Computed values

crystal; space group; case; functional; remark; result; measured
alpha-Sn; Fd-3m; -; WC; doubtful; D(E) averaged from about 0.2 eV below to about 0.2 eV above EF 0.067 states/eV per atom; -
monoclinic zirconium oxide; -; -2% biaxial strain in the (001) plane; PBEsol; -; "energy difference ΔE with respect to the unstrained lattice 11.89 meV atom⁻¹; direction-averaged in-plane stress σip (positive for tension) -8.076 GPa"; -
Tl2As2TiS6; P-3; -; PET-MAD-S 1.6 (machine-learned potential); -; "polycrystalline shear modulus in the Voigt-Reuss-Hill approximation 15.52 GPa; VRH-averaged elastic modulus E 39.96 GPa; C11 82.00 GPa; C12 36.97 GPa; C13 13.06 GPa; C33 32.46 GPa"; -
rhombohedral SnMnSe₃; R3; +1% uniaxial strain along [0001]; PBEsol; -; total magnetic moment per atom 0.69 μ_B/atom; -
trigonal HfSSe; P3m1; +1.5% biaxial strain in the (0001) plane; vdW-DF; without LO-TO splitting; highest Γ-point phonon frequency 281 cm^-1; -
orthorhombic MnTiZr; Imma; -; r2SCAN+rVV10; -; D(E) averaged from about 0.2 eV below to about 0.2 eV above EF 0.901 states/eV per atom; -
zinc-blende AlP; F-43m; -; GW (G₀W₀@LDA); -; computed bandgap 2.38 eV; band gap 2.45 eV (300 K, indirect absorption edge)
alpha-germanium(IV) nitride; -; +3% biaxial strain in the (0001) plane; LDA; -; perpendicular strain ε⊥ along the (0001) normal -1.901 %; -